At the HSE06+D3(BJ) level, ordered Ge0.5Si0.5C (P-6m2, no. 187) (+0.5% [11-20] uniaxial strain) shows an atomic volume of 14.0 Å3/atom. At the PBEsol level, Zr6AuP2 (P-62m) shows an atomic volume of 19.0 Å3/atom. When unstrained Nb2O5 (C2/m) is measured, the volume is 14.64 Å³/atom (diffraction). According to HSE06, R-Nb2O5 (-2% [001] uniaxial strain) has an atomic volume of 13.7 Å3/atom. At the rVV10 level, PtTe5 (Cmmm, no. 65) (under 1.5 GPa) shows an atomic volume of 29.9 Å3/atom. At the HSE06 level, ordered Mg0.5Hg0.5O (R-3m, no. 166) (under 8 GPa) shows an atomic volume of 12.5 Å3/atom. At the MACE-MPA-0 (machine-learned potential) level, Ag2In4Ni2Bi3Sb (C2, no. 5) shows an atomic volume of 23.0 Å3/atom. At the r2SCAN level, Hf2C (R-3m, no. 166) (remark: doubtful: two programs disagree under PBEsol) shows an atomic volume of 16.3 Å3/atom. According to HSE03+SOC, Sc4Se3STe2 (C2, no. 5) (-2% biaxial strain parallel to (010)) has an atomic volume of 25.9 Å3/atom. According to LDA, In2BiSbSe4 (P2/m, no. 10) has an atomic volume of 26.0 Å3/atom. At the PBEsol level, MoWAl (Fmm2, no. 42) shows an atomic volume of 15.3 Å3/atom. According to HISS, LaAgO2 (P63/mmc, no. 194) has an atomic volume of 19.4 Å3/atom. According to HSE06, Cu2CdSnSTe3 (Cm, no. 8) (under 2 GPa) has an atomic volume of 27.0 Å3/atom.